First-principles data

C1 Ge1 Si1 Sn1 (I212121, #24), under uniaxial strain of +1% in the [010] direction by mBJ => calculated smallest direct gap 1.295 eV
As3 Rb1 Zn4 (P4/mmm, #123), under biaxial strain of -0.5% in the (001) plane by HSE06 => calculated smallest direct gap 0.721 eV [experiment: unstrained As3 Rb1 Zn4 (P4/mmm): band gap = 0.58 eV (polycrystal, Arrhenius fit of intrinsic resistivity above 595 K)]
Al2 As1 Ga1 In1 Sb3 (Pm, #6), under biaxial strain of +2% in the (001) plane by HSE06 => calculated smallest direct gap 0.200 eV, energy relative to the unstrained cell 9.019 meV/atom, mean in-plane stress, positive in tension 2.350 GPa
Se3 Sn4 Te1, two-dimensional crystal, under an in-plane biaxial strain of +0.75% by HSE12s => calculated smallest direct gap 1.486 eV, hole mass (harmonic mean over directions) 0.204 m_e
Ag1 Ba1 Co1 H6 (F-43m, #216) by PBEsol => calculated smallest direct gap 2.028 eV
Rh1 S1 Sb1 (Pmn21, #31), under uniaxial strain of -0.75% in the [100] direction by HSE06 => calculated smallest direct gap 1.556 eV
C10H6O6 (C2/c, #15), at 0.5 GPa by evGW0@r2SCAN => calculated smallest direct gap 4.985 eV
Mo1 Re1 Se5 Te1 V1 (Cm, #8), [010], [100] shear strain component = +5.4% by LDA => calculated smallest direct gap 0.851 eV
Pt1 S8 Sn1 Ti2 (P3m1, #156), under biaxial strain of -0.8% in the (0001) plane by HSE06 => calculated smallest direct gap 1.308 eV
Cs1 Ir1 S2 (R3m, #160) by DD-r2SCANH => calculated smallest direct gap 2.501 eV
Au1 Cl4 K1 (P21/c, #14) by HSE06@PBE => calculated smallest direct gap 2.751 eV
Ba2SrSn3O9 (Cmmm) by PBE0 => calculated smallest direct gap 3.607 eV
B2 S3 (P3121, #152) by PBE0@PBE => calculated smallest direct gap 3.842 eV
beta-BaCu2S2 by GW (G0W0@PBE) => calculated smallest direct gap 0.805 eV [experiment: BaCu2S2 (α, Pnma): band gap = 2.3 eV]
Zn2Al3GaTe8 (C2) by PBEsol0 => calculated smallest direct gap 3.027 eV
wolframite-type ZnWO4, under uniaxial strain of -1% in the [001] direction by HSEsol => calculated smallest direct gap 4.421 eV
Cs1 In3 (I-4m2, #119), under uniaxial strain of -1% in the [001] direction by HSE06 => calculated smallest direct gap 0.420 eV, energy relative to the unstrained cell 0.665 meV/atom, uniaxial stress, positive in tension -0.536 GPa
C4H8Cl2N8Zn (P21/c, #14), at 1.5 GPa by DD-RSH-CAM => calculated smallest direct gap 7.745 eV
orthorhombic-II HfO2, +2% strain along [010], no Poisson relaxation by r²SCAN => calculated smallest direct gap 4.120 eV [experiment: unstrained HfO2 (monoclinic, P21/c): smallest direct gap = 5.61 eV (powder, 300 K, diffuse reflectance)]
Ge1 I2 (P63mc, #186), at the lattice parameters of GeAt2 by DSH => calculated smallest direct gap 2.995 eV [experiment: unstrained Ge1 I2 (P-3m1): band gap = 2.59 eV (optical measurement)]
Cl2 O2 Pb2 Zn1 (C2/m, #12), under biaxial strain of -1.5% in the (001) plane by r2SCAN+rVV10 => calculated smallest direct gap 3.134 eV
C1 F1 N1 (Imm2, #44) by HSE06+D3 => calculated smallest direct gap 7.849 eV, hole mass (harmonic mean over directions) 4.501 m_e
In1 Lu1 Sr2 Te4 (P2/m, #10) by B1WC => calculated smallest direct gap 1.222 eV
Cd1 Cu2 O4 (I41/a, #88), under biaxial strain of -1.5% in the (001) plane by HSE06 => calculated smallest direct gap 1.716 eV, energy relative to the unstrained cell 3.577 meV/atom, mean in-plane stress, positive in tension -3.330 GPa
Na2MnSiSe4 (P-4), +1% biaxial strain in the (100) plane, other dimensions held by HSE06 => calculated smallest direct gap 2.942 eV, largest spin moment on one atom 4.429 μB
O3-NaScO2 (R-3m, #166), [0001], [1-100] shear strain component = +2.25% by HSE06 => calculated smallest direct gap 6.561 eV, median energy of the optical transitions 10.39 eV, energy relative to the unstrained cell 0.955 meV/atom, shear stress 1.174 GPa
AuVF6 (R-3), +2% uniaxial strain along [0001] by GW (G0W0@PBEsol) => calculated smallest direct gap 2.618 eV
Pb5 S2 Se1 Te2 (I4mm, #107), at 4 GPa by GW (G0W0@HSE06) => calculated smallest direct gap 0.470 eV
Hf2Zr2Se7Te (Cm), +1% uniaxial strain along [001] by r2SCAN+D3(BJ) (remark: doubtful: the gap is so narrow that the bands may be crossed or inverted) => calculated smallest direct gap 0.113 eV
alpha-HgS by LDA+SOC => calculated smallest direct gap 1.322 eV [experiment: band gap = 2.1 eV (red form)]
BeO (P42/mnm), +3% biaxial strain in the (100) plane by r²SCAN => calculated smallest direct gap 7.620 eV [experiment: unstrained BeO (P63mc): band gap = 10.6 eV]
Bi2 C15 O15 W3 (P-1, #2) by DD-PBE0+SOC => calculated smallest direct gap 2.975 eV